Simulation summary

compound; space group; case; expt.; functional; remark; result
Al2 La1 Pt2; P4/mmm; -; -; HSE06; without LO-TO splitting; ω_max(Γ) 352 cm^-1
Ga3NPSb; P3m1; at 2 GPa; -; HSE06; -; V/N 19.3 Å³/atom
RuO2; P42/mnm; +2.25% shear strain between [100] and [001]; unstrained RuO2 (rutile, P42/mnm): resistivity = 35 μΩ cm (single crystal, 295 K); PBEsol; -; ρ(300 K) 39.3 μΩ·cm
SnGe3O8; C2/m; -; -; LMBJ; -; calculated smallest direct gap 3.492 eV
S2 Se2 Sn7 Te3; C2/m; keeping the Pb7S2Se2Te3 lattice; -; PBEsol; -; lowest Γ-point phonon frequency excluding acoustic modes (imaginary reported as negative) -69.13 cm^-1
CsLaS2O8; P-3m1; -; -; LDA; -; calculated E_g 5.01 eV
Co1 Fe1 Rh1 Si1; F-43m; -; -; PBEsol+DMFT; -; "maximum dynamically screened moment of a d shell in the paramagnetic state 2.693 μ_B; largest instantaneous d-shell magnetic moment 2.855 μ_B"
ScPtCoIn; F-43m; -; -; HSE06; -; calculated E_g 0.00 eV
TiHf; Pmma; -; -; MS1; -; "mean density of states in a window of roughly ±0.2 eV centred on E_F 0.920 states/eV per atom; mean carrier speed at the Fermi energy 3.086 10⁵ m/s"
Cd1 Mg5 O6; P-6m2; -; -; HSE06+BSE; -; "lowest direct exciton binding energy 0.689 eV; lowest bright exciton energy 2.586 eV; strong-absorption onset (α = 10 μm⁻¹) 2.515 eV"
I1 Mg1 N1 Sr1; P-3m1; -; -; PBEsol; -; lowest Γ-point phonon frequency excluding acoustic modes (imaginary reported as negative) 45.90 cm^-1
TaNbO2I4; Cm; -; -; LDA; doubtful: it includes the strain energy of another functional's geometry; enthalpy of mixing ΔH_mix from the C2/m end members TaOI2 and NbOI2 -1.391 meV per atom
gallium monophosphide; I4mm; -; -; LDA; -; "mean density of states in a window of roughly ±0.2 eV centred on E_F 0.367 states/eV per atom; mean carrier speed at the Fermi energy 8.463 10⁵ m/s"
BaMg3La2; P4/mmm; -4.5% uniaxial strain along [110]; -; PET-OMAD-S (machine-learned potential); without LO-TO splitting; ω_max(Γ) 197 cm^-1
Li2HgS2; I4/mmm; -; -; PET-OMat-S (machine-learned potential); without LO-TO splitting; ω_max(Γ) 355 cm^-1
Co2 Ge2 Sn1; P-3m1; -; -; BLYP; -; mean density of states in a window of roughly ±0.2 eV centred on E_F 0.741 states/eV per atom
Cu1 S4 W1; P2/c; -; -; r2SCAN; -; V/N 18.4 Å³/atom
Ni6 Sb1 Sn1; P-6m2; -; -; HSE06; -; V/N 12.5 Å³/atom
Ga2 In2 S1 Se3; R3m; -; -; LDA; -; formation enthalpy -0.53 eV per atom
W5Ag; Cmmm; -; -; LDA; -; mean density of states in a window of roughly ±0.2 eV centred on E_F 0.905 states/eV per atom
Ca3Pd6SnPb2; Immm; -; -; PBEsol; -; "mean density of states in a window of roughly ±0.4 eV centred on E_F 0.472 states/eV per atom; maximum zone-centre phonon frequency ω_max of the modelled cell 224.4 cm^-1; enthalpy of mixing ΔH_mix from the R-3m end members CaPd2Sn and CaPd2Pb -6.420 meV per atom"
Cu1 Nb5; Cmmm; -; -; r2SCAN; -; lowest Γ-point phonon frequency excluding acoustic modes (imaginary reported as negative) 112.1 cm^-1
Pb3 Se4 Zn1; I-42m; -; -; r2SCAN; -; V/N 34.9 Å³/atom
orthorhombic yttrium indate; -; at 3 GPa; -; PBEsol; -; calculated smallest direct gap 2.889 eV